GeTe2F12 (Pnnm, #58), at 300 K
functional: r2SCAN+rVV10
lattice thermal conductivity (kL): 0.71 W/(m K)
phonon thermal conductivity of the isotopically pure crystal: 0.71 W/(m K)
phonon thermal conductivity for a grain size of 100 nm: 0.68 W/(m K)
phonon thermal diffusivity: 0.32 mm²/s
CV: 2.19 MJ/(m³ K)
heat-capacity-weighted anharmonic phonon linewidth as a percentage of frequency: 7.1

TaK3F8 (P6_3mc, #186)
functional: r²SCAN
average frequency weighted by the K partial VDOS: 131 1/cm
average frequency weighted by the Ta partial VDOS: 190 1/cm
average frequency weighted by the F partial VDOS: 299 1/cm

RuGaF6 (R-3, #148), at 600 K
functional: r²SCAN
κ_lat (a axis): 5.5 W/(m K)
b-axis lattice thermal conductivity: 5.5 W/(m K)
lattice thermal conductivity along the c axis: 7.7 W/(m K)

MgInGaS4 (I-4), at 600 K
functional: r²SCAN
cutoff frequency for 50% of the phonon heat transport in 100 nm grains: 51 1/cm
cutoff frequency for 90% of the phonon heat transport in 100 nm grains: 107 1/cm

OII-HfO2
functional: r²SCAN
remark: without LO-TO splitting
highest optical phonon frequency at Γ: 706 1/cm
measured: HfO2 (P21/c): highest zone-centre phonon 773 cm⁻¹ (Raman scattering)

AgAuF6 (R-3)
functional: HSE06 + spin-orbit coupling
intrinsic Seebeck coefficient at 900 K: 189 μV/K

Hf5Ba6S16 (I4/mmm, #139)
functional: HSE06 + spin-orbit coupling
Seebeck coefficient S (undoped, DOS scattering, 900 K): -744 μV/K

clinopyroxene ZnSiO3
functional: r²SCAN
percent a-axis strain at 1% volumetric strain: 0.50
per cent change in b-axis length for a unit-cell volume change of 1 per cent: 0.48
percent c-axis strain at 1% volumetric strain: 0.28